First-principles data

LuPO4 [I41/a] by HSE → V/N 10.5 Å³ per atom [lab value: LuPO4 (I41/amd): volume = 11.44 Å³/atom (298 K, diffraction)]
BaPb2S3 [P-3m1], neutral Pb-on-S antisite (next to 6 Pb), 24-atom cell by r²SCAN → total magnetic moment per cell 2 Bohr magnetons
CsGaSe2 [C2/c], Sn substituting for Ga, 1 in 8 by HSE (remark: doubtful: it includes the strain energy of another functional's geometry) → substitution energy E_sub 1.88 eV
titanium nickel silicide (Ti₃Ni₄Si₄) [C2/m], neutral Ti-on-Ni antisite (Ti_Ni), 33-atom simulation cell, with respect to the elemental phases by r2SCAN+rVV10 (remark: doubtful: it includes the strain energy of another functional's geometry) → E_form 2.04 eV